Q: What does r²SCAN+SOC give for TaZrC (P31m)?
A: The atomic volume is 15.3 Å3/atom.

Q: What does DFT (LDA) give for marcasite-type RuAs<sub>2</sub> (Pnnm) (+1% uniaxial strain parallel to [001])?
A: The atomic volume is 16.4 Å3/atom.
Experiment gives unstrained RuAs2 (Pnnm) a volume of 16.61 Å³/atom (diffraction).

Q: What does N12 give for EuPdGe<sub>3</sub> (I4mm)?
A: The largest on-site spin moment is 6.590 Bohr magnetons.

Task: estimate the vdW-DF2 result for BaCdCu (P-6m2).
Answer: softest optical mode frequency at q = 0 (negative if unstable) 60.25 1/cm

Task: estimate the DFT (LDA) result for CdSbO<sub>2</sub>F (P2<sub>1</sub>/m) ((100) biaxial strain, ε = +0.5%).
Answer: atomic volume 15.0 Å3/atom

Q: What does SevenNet-l3i5 (machine-learned potential) give for Cd<sub>2</sub>HgZnTe<sub>3</sub>S (Pmm2)?
A: The θ<sub>D</sub> from elastic constants is 161.7 K.

Task: estimate the PET-MAD-S 1.6 (machine-learned potential) result for InGaAl2N4 (#156).
Answer: formation energy -0.94 eV per atom

Q: What does PET-MAD-S 1.6 (machine-learned potential) give for Ba2Li (I4/mcm)?
A: The incompressibility is 9 GPa.

Task: estimate the r²SCAN+rVV10 result for Ba<sub>3</sub>NiO<sub>4</sub> (R-3c) (-1.2% uniaxial strain parallel to [11-20]).
Answer: largest on-site spin moment 1.371 Bohr magnetons

Task: estimate the SevenNet-l3i5 (machine-learned potential) result for Sr2LaBiO6 (R-3).
Answer: atomic volume 16.7 Å3/atom

Task: estimate the DFT-PBEsol result for CaO (P63/mmc) (+1.5% biaxial strain in the (0001) plane, other dimensions held) (remark: without LO-TO splitting).
Answer: highest-frequency Γ mode without LO–TO splitting 508 1/cm
In the lab, unstrained CaO (Fm-3m) shows a highest zone-centre phonon of 311 cm⁻¹.

Task: estimate the DFT-PBEsol result for CsNaCdO<sub>2</sub> (C2/m) (remark: doubtful).
Answer: static ε<sub>r</sub> 14.2

Task: estimate the PET-MAD-S 1.6 (machine-learned potential) result for Li<sub>3</sub>BiSe<sub>3</sub>S (Cm).
Answer: formation energy -0.83 eV per atom

Task: estimate the r²SCAN+D3(BJ) result for Ba<sub>2</sub>Ga<sub>2</sub>AlSi (P-4m2).
Answer: electronic DOS in a window of about ±0.4 eV centered on the Fermi energy 0.351 states/eV per atom

Task: estimate the PET-MAD-S 1.6 (machine-learned potential) result for Mg2AlSn (I4/mmm).
Answer: atomic volume 20.7 Å3/atom

Task: estimate the MACE-MPA-0 (machine-learned potential) result for TlHIBr (Ima2).
Answer: S-wave velocity of the polycrystalline material 0.955 km s⁻¹ and θ<sub>D</sub> from elastic constants 98.25 K